First-principles data

CsCl-type RuSi (space group Pm-3m) (-0.75% uniaxial strain along [110]) was studied in GGA-PBEsol (remark: doubtful), where its density of states N(E) averaged over approximately EF ± 0.2 eV equals 0.123 states/eV per atom.

L12 PtCu3 was studied in GGA-PBEsol (remark: doubtful), where its electrical resistivity at 300 K equals 3.4 μΩ·cm. As measured, PtCu3 (Pm-3m) has a resistivity of 2.7 μΩ cm (298 K, ordered, phonon part only).

hcp Lu (-2% uniaxial strain along [0001]) was studied in GGA-PBEsol, where its electrical resistivity at 300 K equals 34.7 μΩ·cm. Experimentally, unstrained Lu (P63/mmc) has a resistivity of 58.8 μΩ cm (298 K).

MgO (+2.4% biaxial strain in the (001) plane) was studied in rigid-ion Morse (force field), where its energy difference ΔE with respect to the unstrained lattice equals 9.999 meV atom⁻¹ and its average in-plane stress (tensile positive) equals 6.582 GPa.

Within GGA-PBE, Ca2N (space group R-3m) is found to have a resistivity–mean free path product in the basal plane of 22.13 10⁻¹⁶ Ω m² and an out-of-plane (c-axis) ρλ product of 268.5 10⁻¹⁶ Ω m².

ilmenite MgSnO3 was studied in rigid-ion Morse (force field), where its average volume per atom equals 11.5 Å³/atom.

Within DFT-LDA, NaHF2 (space group R-3m) is found to have an average volume per atom of 11.0 Å³/atom. Experimentally, NaHF2 (R-3m) has a volume of 11.98 Å³/atom (diffraction).

Within MACE-MPA-0 (machine-learned potential), HfSiC2 (space group R3m) (+2.4% biaxial strain in the (0001) plane) is found to have an energy difference ΔE with respect to the unstrained lattice of 10.23 meV atom⁻¹ and an average in-plane stress (tensile positive) of 4.758 GPa.